DFT results

Within HISS, monoclinic Ge1 Pb3 Sc2 (space group Pm) is found to have a calculated bandgap energy of 0.0 eV. Within rVV10, C4Cl4S3 (space group P-1) (at 3 GPa) is found to have a calculated bandgap energy of 1.3 eV. HgCd2Te3 (space group Imm2) was studied in DFT-HSE06, where its calculated bandgap energy equals 1.0 eV. Within DFT-HSE06, orthorhombic Hf1 Y5 Zn6 (space group Immm) is found to have a calculated bandgap energy of 0.0 eV. Within DFT-r2SCAN, trigonal B1 In1 P2 (space group P3m1) (-0.75% isotropic strain within the (0001) plane) is found to have a calculated bandgap energy of 0.0 eV. monoclinic Au3 Co3 Sn2 (space group Pm) (uniaxial strain ε = -2% along [010]) was studied in DFT-HSE06, where its calculated bandgap energy equals 0.0 eV. Within DFT-PBEsol, tetragonal Al8 Fe4 Hf1 (space group I4/mmm) (at a pressure of 10 GPa) is found to have a calculated bandgap energy of 0.0 eV. orthorhombic Cd1 Ge1 O8 Zn5 (space group Immm) was studied in rSCAN, where its calculated bandgap energy equals 1.2 eV. Within DFT-HSE06, trigonal Se3 Sn3 Te5 V1 (space group P3m1) (in the unit cell of Mo3VSe3Te5) is found to have a calculated bandgap energy of 0.0 eV. Y2Ni3InGe4 (space group P-4m2) was studied in DFT-HSE06, where its calculated bandgap energy equals 0.0 eV. Within mTASK, monoclinic Nb1 Pd6 Ta1 (space group P21/m) is found to have a calculated bandgap energy of 0.0 eV. orthorhombic C8 O4 Te2 (space group Pnnm) (+1% isotropic strain within the (001) plane) was studied in DSH, where its calculated bandgap energy equals 2.8 eV. rhombohedral N (space group R-3c) (at a pressure of 2 GPa) was studied in rev-vdW-DF2, where its calculated bandgap energy equals 6.5 eV. In the lab, N2 (Pa-3) shows an optical gap of 8.5 eV (film, 6 K, VUV absorption). Within DFT-HSE06, tetragonal Zn3P2 (-1% isotropic strain within the (001) plane) is found to have a calculated bandgap energy of 1.2 eV. As measured, unstrained Zn3P2 (P42/nmc) has a band gap of 1.5 eV. Within AM05, hexagonal Cr1 Mo1 N4 V2 (space group P-6m2) (in the unit cell of Ta2MoCrN4) is found to have a calculated bandgap energy of 0.0 eV. CIF3 (space group Cmc21) was studied in HSEsol, where its calculated bandgap energy equals 4.7 eV. rhombohedral Cu1 Lu1 O3 (space group R-3c) (in the unit cell of LaCuO3) was studied in MS-B86bl, where its calculated bandgap energy equals 0.0 eV. In4SbSe3 (space group I4/mmm) (-0.5% biaxial strain in the (001) plane) was studied in DFT-PBEsol, where its calculated bandgap energy equals 0.0 eV. Within HSEsol, Pt2PdTeSe5 (space group Cm) is found to have a calculated bandgap energy of 0.0 eV. ramsdellite TiO2 (space group Pnma) (+3% uniaxial strain along [010]) was studied in GFN1-xTB (tight binding), where its calculated bandgap energy equals 2.0 eV. In experiments on unstrained TiO2 (phase not stated), the band gap is 3.2 eV. Within B3PW91, ScBiO3 (space group Cc) (+0.75% uniaxial strain along [001]) is found to have a calculated bandgap energy of 4.2 eV. CuTePSe (space group R3m) was studied in HSEsol, where its calculated bandgap energy equals 0.2 eV. tetragonal Mo3 Nb2 Ta1 (space group P4/mmm) was studied in DFT-r2SCAN, where its calculated bandgap energy equals 0.0 eV. Within DFT-HSE06, hcp Al (space group P63/mmc) (+1.6% axial strain along [0001] at fixed cross-section) is found to have a calculated bandgap energy of 0.0 eV. Experiment gives unstrained Al (phase not stated) a band gap of 0 eV (a metal, no gap). Within rev-vdW-DF2, tetragonal Au1 Mg1 Zr1 (space group P4/nmm) is found to have a calculated bandgap energy of 0.0 eV. beta-SnS (space group Cmcm) (+1% biaxial strain in the (001) plane) was studied in DFT-HSE06, where its calculated bandgap energy equals 0.7 eV. As measured, unstrained SnS (phase not stated) has a band gap of 1.1 eV (indirect, bulk). Within r2SCANh, rhombohedral As1 Ga1 S1 Zn1 (space group R3m) (-0.8% isotropic strain within the (0001) plane) is found to have a calculated bandgap energy of 1.9 eV. orthorhombic B1 Cu2 In1 Se4 (space group Aem2) was studied in r2SCAN0, where its calculated bandgap energy equals 1.8 eV. Within HSE06+D3, CSe2 (space group Pbcn) is found to have a calculated bandgap energy of 3.1 eV. Within DFT-HSE06, monoclinic Ba2 Ge1 O4 (space group P21/c) is found to have a calculated bandgap energy of 5.8 eV. Within r2SCAN+D4, orthorhombic C2 Cl4 N3 P1 (space group Cmcm) is found to have a calculated bandgap energy of 4.0 eV. Within M06-SX, rhombohedral C1 Mg1 N2 (space group R-3m) (-1.5% isotropic strain within the (11-20) plane) is found to have a calculated bandgap energy of 5.8 eV.